1. CoCuAl(100) surface [P21/m], 3.8 Å film: PBEsol magnetic moment 0.47 μB/atom
2. EuSeS [Cm]: r2SCAN density of states within about 0.4 eV of the Fermi level 1.173 states/eV per atom, spin polarisation near the Fermi level 88.54 %, largest spin moment on one atom 6.202 μB
3. MgZnO2 [Pmc21], (010) surface, 16.8 Å film: PBEsol electron affinity 3.55 eV
4. Ti3ZnCN [P-3m1], neutral B in an interstitial position (B_i), 48-atom cell, from the pure elements: r2SCAN formation energy -0.54 eV
5. Ca2RuGa3 [P63/mmc]: PET-OMAD-S (machine-learned potential) lowest optical phonon at the zone centre (negative if imaginary) 99.75 cm⁻¹
6. 1T'-TaTe2 [C2/m]: v2-sregTM density of states within about 0.4 eV of the Fermi level 0.387 states/eV per atom
7. Au8In3 [C2/m], neutral Ne in an interstitial position (Ne_i), 33-atom cell, In-rich: PBEsol formation energy 3.82 eV
8. Ba2RuFeO6 [Fm-3m], F atom occupying an O lattice site (F_O), 1 in 24: HSE06 (remark: not the ground state; doubtful: the cells may be in different spin or electronic states, so their differences needn't come from the stated change) net spin moment of the cell 31 μB
9. Cs3RbTe2 [P-4m2], neutral Cs vacancy defect (Vac_Cs) (site 1 of 3), 24-atom cell: r2SCAN net spin moment of the cell 0.997 μB, largest spin moment on one atom 0.138 μB
10. CsRbPdSe2(100) surface [Imm2], 7.6 Å film: PET-OMat-S+D3(BJ) (machine-learned potential) surface energy 0.71 J/m2
11. SnSb3 [R-3m], (0001) surface, 11.0 Å film: PET-MAD-S 1.6 (machine-learned potential) surface energy 0.25 J/m2
12. ScFeCo2C [P4/mmm], Al substituting for Co, 1 in 12: HSE06 (remark: doubtful: it includes the strain energy of another functional's geometry) substitution energy 0.18 eV
13. CaW2B6 [Immm], neutral N in an interstitial position (N_i), 27-atom cell: HSE06 density of states within about 0.4 eV of the Fermi level 0.217 states/eV per atom
14. Zr5TiTa2N2 [I4/mmm]: SevenNet-l3i5 (machine-learned potential) elastic Debye temperature 263.1 K
15. CaHI [P4/nmm], 2D form, 1 layer: LDA ionization potential 6.69 eV
16. W3RuIr2 [P4/mmm], (101) surface, 10.7 Å film: HSE12s computed band gap 0.00 eV
17. TlAsTe2 [R-3m]: PBEsol (remark: doubtful: it relaxed to a cell whose proportions differ from the given one's by over 8%) volume 29.4 Å³/atom
18. Ga7AlP3As5 [Cm], S atom occupying an As lattice site (S_As) (site 4 of 5), 1 in 10: TM (remark: doubtful: it includes the strain energy of another functional's geometry) substitution energy 0.36 eV
19. GeSi3C [R-3m], neutral Ge on the Si site (Ge_Si) (site 1 of 3), 40-atom cell: r2SCAN mean outward shift of the defect site's first shell of neighbours 0.029 Å, largest shift of a host atom 0.041 Å
20. LaAl2Si2 [P-3m1], neutral N interstitial, 45-atom cell: HSE06 density of states within about 0.4 eV of the Fermi level 0.268 states/eV per atom
21. CoPtZn2(110) surface [Fm-3m], 4.2 Å film: HSE03 (remark: doubtful: it includes the strain energy of another functional's geometry) surface energy 0.52 J/m2
22. FeCo4, (0001) film, about 8 Å thick ({111} on the underlying cubic axes), with Mn for the outermost Co: vdW-DF2 magnetic moment 2.26 μB/atom
23. Mg2SiO4 [P-3m1], Pd substituting for Si, 1 in 6: r2SCAN lattice constant a 5.977 Å, lattice constant c 4.853 Å, mean distance from the doped site to its 4 nearest neighbours 1.995 Å, change in volume per atom 2.178 %
24. SnZrS3(010) surface [Pnma], 5.5 Å film: SG4 computed band gap 1.56 eV [experimental value: bulk SnZrS3 (Pnma): band gap = 1.16 eV (powder, optical measurement)]
25. La3NiCu3 [C2/m]: HSE12s computed band gap 0.00 eV
26. La8As3P3N [R-3m], S atom occupying a P lattice site (S_P), 1 in 6: MACE-MPA-0 (machine-learned potential) substitution energy -1.25 eV
27. MgAu2F8 [P21/c], Ga atom occupying a Mg lattice site (Ga_Mg), 1 in 4: HISS (remark: doubtful: the run may have ended in a false, metastable or unconverged electronic or spin state) computed widest gap near the Fermi level 3.565 eV, computed gap between filled and empty levels 0.000 eV, largest spin moment on one atom 0.329 μB
28. YGe(001) surface [I41/amd], 5.3 Å film: r2SCAN+rVV10 (remark: doubtful: it includes the strain energy of another functional's geometry) surface energy 1.12 J/m2
29. Cd3Zn2TeSe4 [Cm]: PET-MAD-S 1.6 (machine-learned potential) formation energy -0.74 eV/atom
30. Si4CGe3 [C2], neutral C self-interstitial (C_i), 64-atom cell, from the pure elements: PET-OMat-S+D3(BJ) (machine-learned potential) formation energy 2.76 eV
31. Cu3AsS2Se2 [C2]: PBEsol density of states within about 0.4 eV of the Fermi level 0.343 states/eV per atom
32. W2Mo2P5As3 [Cm]: MVS density of states within about 0.4 eV of the Fermi level 0.191 states/eV per atom